First-principles data

Formula, Symmetry, Functional, Average volume per atom [Å^3/atom], measured
C8H2Br4O4, "C2/m, no. 12", SevenNet-0+D3(BJ) (machine-learned potential), 17.3, "volume = 16.09 Å³/atom (293 K, diffraction)"